| compound | space group | case | method | remark | result | measured |
|---|---|---|---|---|---|---|
| FeCoGa2 | C2/m, no. 12 | - | DFT-r2SCAN | doubtful: two programs disagree under PBEsol | b lattice parameter 5.770 Å | - |
| ordered Ga0.2Al0.8P | I-4, no. 82 | on the lattice of GaAl4As5 | DD-PBE0 | - | theoretical Eg (direct) 2.750 eV | - |
| TaS2 | R-3m | +6.75% shear strain between [11-20] and [1-100] | HSE06+D3(BJ) | without LO-TO splitting | highest phonon wavenumber at q = 0 (without LO–TO splitting) 403 cm^-1 | unstrained TaS2 (2H, P63/mmc): highest zone-centre phonon = 400 cm⁻¹ (Raman spectroscopy) |
| Mg3Cd3HfO8 | C2/m, no. 12 | - | DFT-PBEsol | - | average electron effective mass 0.25 m₀ | - |
| LaYCu4 | F-43m, no. 216 | - | DFT-HSE06 | - | N(E) within ~0.2 eV of EF 0.802 states/eV per atom | - |
| Ca2Mg2SnGe | Imma, no. 74 | - | DFT-HSE06 | - | incompressibility 45 GPa | - |
| RbBr3 | P-1, no. 2 | on the lattice of KBr3 | B1WC | - | theoretical band gap 2.75 eV | - |
| ordered BiTe0.5S1.5 | P1, no. 1 | - | DFT-PBEsol | doubtful | average electron effective mass 0.23 m₀ | - |
| BaSr2Ca3Si2Cl4 | C2 | - | DFT-PBEsol | doubtful: it relaxed to a cell whose proportions differ from the given one's by over 8% | theoretical band gap 0.00 eV | - |
| ordered SrS0.5Te0.5 | R-3m, no. 166 | - | DFT-PBEsol | - | volume per atom 31.0 Å3/atom | - |
| Sc3InO | Pm-3m, no. 221 | - | r2SCAN+rVV10 | - | theoretical band gap 0.00 eV | - |
| LaCuBi2 | P4/nmm | - | DFT-HSE06 | - | volume per atom 26.7 Å3/atom | - |
| YAgOSe | P4/nmm, no. 129 | - | DFT-PBEsol | doubtful | mean high-frequency relative permittivity 8.320; directionally averaged long-wavelength refractive index 2.884 | - |
| HgZn3Se2Te2 | R3m, no. 160 | - | PBEsol+D3 | - | volume per atom 26.5 Å3/atom | - |
| AgBa2TlI6 | R3, no. 146 | - | HSE06+BSE | - | lowest direct exciton binding energy 0.962 eV; refractive index at 589 nm including excitonic effects 2.308 | - |
| Sc4C3 | I-43d, no. 220 | - | DFT-HSE06 | - | volume per atom 13.3 Å3/atom | - |
| vacancy-ordered double perovskite Rb2SnCl6 | Fm-3m | +2% uniaxial strain along [001] | DFT-r2SCAN | - | minimum optical phonon frequency ω_min at the Γ point (imaginary modes negative) 18.35 cm^-1; mean high-frequency relative permittivity 2.722; directionally averaged long-wavelength refractive index 1.650 | unstrained Rb2SnCl6 (Fm-3m): refractive index = 1.665 (powder, at 589 nm, grain immersion in white light) |
| ZnO | P42/mmc | - | CHGNet 0.3.0 (machine-learned potential) | - | volume per atom 12.3 Å3/atom | ZnO (P63mc): volume = 11.80 Å³/atom (diffraction) |
| TiGeP2O | Cc, no. 9 | - | DFT-r2SCAN | - | minimum optical phonon frequency ω_min at the Γ point (imaginary modes negative) 79.83 cm^-1 | - |
| Ni2CuGa | P4/mmm, no. 123 | +2.25% shear strain between [110] and [001] | DFT-r2SCAN | - | minimum optical phonon frequency ω_min at the Γ point (imaginary modes negative) 158.9 cm^-1 | - |
| GaNbO4 | C2/m, no. 12 | - | DFT (LDA) | - | heat of formation -2.71 eV/atom | - |
| LuCoPO | P4/nmm | - | r2SCAN+rVV10 | - | N(E) within ~0.2 eV of EF 0.217 states/eV per atom; spin polarisation in the vicinity of the Fermi level 35.37 %; largest local magnetic moment (spin contribution) 0.539 μ_B | - |
| BaSnF6 | R-3m, no. 166 | - | DFT-HSE06 | - | theoretical Eg (direct) 7.553 eV | - |
| Nb3MoS8 | R3m, no. 160 | +3% biaxial strain in the (0001) plane, other dimensions held | SOGGA11 | - | N(E) within ~0.4 eV of EF 0.698 states/eV per atom | - |
| beta-SbO2 | C2/c, no. 15 | - | DFT-HSE06 | - | theoretical band gap 3.51 eV | SbO2 (phase not stated): optical gap = 2.95 eV (UV spectroscopy) |
| LaCo2Si | R-3m | - | DFT-r2SCAN | - | theoretical band gap 0.00 eV | - |
| BaCaZnSb2 | Cmc2_1, no. 36 | - | SevenNet-0 (machine-learned potential) | - | incompressibility 31 GPa | - |
| KHI2 | R-3m, no. 166 | - | DFT-HSE06 | - | theoretical Eg (direct) 4.737 eV; arithmetic mean of the Voigt and Reuss shear moduli 1.40 GPa; VRH Young's modulus 3.94 GPa; C11 7.96 GPa; C12 5.50 GPa; C13 6.92 GPa | - |
| ordered Ba5Sb0.5P3.5 | C2, no. 5 | - | DFT-r2SCAN | - | average distance from P to the nearest atom 2.700 Å; average distance from Sb to the nearest atom 3.406 Å | - |
| CaRhCoP2 | I-4m2, no. 119 | +3% shear strain between [110] and [001] | r2SCAN+rVV10 | - | net magnetic moment μ 0.24 Bohr magnetons per atom | - |
| Zn5Sn3Se8 | R-3m | - | DFT-r2SCAN | - | volume per atom 21.8 Å3/atom | - |
| ZnC2N2S2 | C2/m, no. 12 | - | r2SCAN+rVV10 | - | average electron effective mass 1.16 m₀ | - |